Computed values

TiSiC$_{2}$ in P6$_{3}$mc, no. 186; PET-OMat-S (machine-learned potential); average volume per atom 11.9 Å^3/atom
Sc$_{3}$FeGa$_{3}$Ge$_{2}$ in P$\bar{6}$2m, no. 189, +1% equibiaxial strain in (10$\bar{1}$0); DFT (r2SCAN); c 3.999 angstrom; mass per unit volume 5.887 g/cm³; average nearest-neighbour interatomic distance 2.587 angstrom; distance from gallium to the closest atom in its first coordination shell 2.521 angstrom; distance from gallium to the furthest atom in its first coordination sphere 2.677 angstrom; strain perpendicular to the (10$\bar{1}$0) plane -0.672 %
ordered Ba$_{0.5}$Sr$_{0.5}$HBr$_{2}$ in Pm, no. 6; hybrid DFT (HSE06); calculated energy band gap 5.97 eV
Ni$_{4}$Al$_{3}$ in I4/mmm, no. 139; DFT (PBEsol); average volume per atom 11.9 Å^3/atom
YCoGa$_{5}$ in P4/mmm, no. 123, +1.5% equibiaxial strain in (001); DFT (r2SCAN); unit-cell parameter a 4.246 angstrom; c 6.700 angstrom; mass per unit volume 6.825 g/cm³; average nearest-neighbour interatomic distance 2.615 angstrom; distance from yttrium to the closest atom in its first coordination shell 2.978 angstrom; distance from yttrium to the furthest atom in its first coordination sphere 3.003 angstrom [observed: unstrained YCoGa5 (HoCoGa5-type tetragonal, P4/mmm): a = 4.213, c = 6.793 Å (single crystal, 296 K, single-crystal X-ray diffraction)]
TiWV2C4 in C2/m; hybrid DFT (HSE06); calculated energy band gap 0.00 eV
RbZn$_{4}$As$_{3}$ in P4/mmm, no. 123, +1% equibiaxial strain in (001); DFT (r2SCAN); strain energy 1.163 meV/atom; average in-plane normal stress (+ tensile, − compressive) 0.986 GPa
Cs$_{3}$ReH$_{6}$ in Fm$\bar{3}$m, no. 225; DFT (r2SCAN); heat of formation -0.11 eV atom⁻¹
K$_{2}$HgSiTe$_{4}$ in I$\bar{4}$2m, no. 121, -0.75% [001] uniaxial strain; DFT (PBEsol); strain energy 0.268 meV/atom; longitudinal stress in uniaxial tension (+) or compression (−) -0.346 GPa
Ta3Mo5 in R32; TM; heat of formation 0.01 eV atom⁻¹
Ba$_{4}$CuAgSi$_{6}$ in Fmm2, no. 42; SevenNet-0 (machine-learned potential); average volume per atom 26.2 Å^3/atom
NbCoNO in P4/nmm, no. 129; DFT (r2SCAN); average volume per atom 9.3 Å^3/atom
Rb2TiCl5 in P4/mmm; DFT (PBEsol); heat of formation -1.89 eV atom⁻¹
BaAs$_{3}$ in C2/m, no. 12, +1% [001] uniaxial strain; DFT (PBEsol); average volume per atom 26.8 Å^3/atom
TlSe-type In$_{0.5}$Ga$_{0.5}$Se in I4/mcm, no. 140, initially I4cm; MACE-MPA-0 (machine-learned potential); total-energy difference E − E_I4/mcm -11.62 meV/atom
Ni$_{5}$AuIn$_{2}$ in I4/mmm, no. 139; DFT (PBEsol); average volume per atom 13.4 Å^3/atom
C$_{6}$N$_{4}$ in P$\bar{4}$3m, no. 215; r²SCAN+D4 (remark: doubtful: it includes the strain energy of another functional's geometry); heat of formation 0.29 eV atom⁻¹
Cu2HgGeS4 in Ama2; DFT (r2SCAN); average volume per atom 20.3 Å^3/atom [observed: Cu2HgGeS4 (I-42m): volume = 19.84 Å³/atom (diffraction)]
CoPdB$_{2}$ in P2$_{1}$/c, no. 14, -1% [010] uniaxial strain; DFT (PBEsol); DOS near E$_{F}$ (about ±0.4 eV) 0.456 states/eV per atom; strain energy 0.577 meV/atom; longitudinal stress in uniaxial tension (+) or compression (−) -2.243 GPa
Sr$_{2}$LuNbO$_{6}$ in C2/m, no. 12; WC (remark: doubtful: it includes the strain energy of another functional's geometry); heat of formation -3.32 eV atom⁻¹
Hf$_{6}$MoCu in Pmmm, no. 47, fixed Ti$_{6}$MoCu cell; r²SCAN+SOC; DOS near E$_{F}$ (about ±0.2 eV) 0.789 states/eV per atom
InGeTe3 in P-31m, +1% biaxial strain in the (0001) plane; rev-vdW-DF2; average volume per atom 32.3 Å^3/atom
CoPt$_{5}$ in P4/mmm, no. 123; EAM (force field) (remark: without LO-TO splitting); highest-frequency Γ mode without LO–TO splitting 233 cm⁻¹
ordered Cd$_{0.2}$Hg$_{0.2}$Zn$_{0.6}$Se in Imm2, no. 44, (001) in-plane biaxial strain of +3%, no out-of-plane cell relaxation; DFT (PBEsol) (remark: doubtful: the gap is so narrow that the bands may be inverted); directional harmonic mean hole mass ⟨1/m$_{h}$*⟩⁻¹ 0.090 m_e
Sc4RuCo in P4/mmm; SevenNet-0 (machine-learned potential); lowest zone-center optical phonon frequency (negative if imaginary) 34.60 cm⁻¹
SrPt$_{3}$B in P4mm, no. 99; TM; heat of formation -0.52 eV atom⁻¹
CuAsSe$_{4}$ in I4$_{1}$md, no. 109; DFT (PBEsol); heat of formation 0.18 eV atom⁻¹
WCo in Pm$\bar{3}$m, no. 221; DFT-LDA (remark: not the ground state); DOS near E$_{F}$ (about ±0.2 eV) 1.764 states/eV per atom; mean magnitude of the group velocity on the Fermi surface 3.511 10⁵ m/s; highest spin magnetic moment among all atomic sites 0.000 μB
La$_{3}$Zn$_{2}$Sn$_{2}$ in Immm, no. 71; MACE-MPA-0 (machine-learned potential); heat of formation -0.64 eV atom⁻¹
In$_{2}$Ga$_{4}$Te$_{3}$S$_{3}$ in Cm, no. 8; HSE06+D3(BJ); calculated minimum vertical band gap 1.877 eV
C12H10Cl2ZnN2O4 in P-1, -3% uniaxial strain along [100]; DD-PBE0; calculated minimum vertical band gap 5.466 eV
Be2SnGePAs3 in P1, at 1 GPa; DFT (r2SCAN); average volume per atom 20.2 Å^3/atom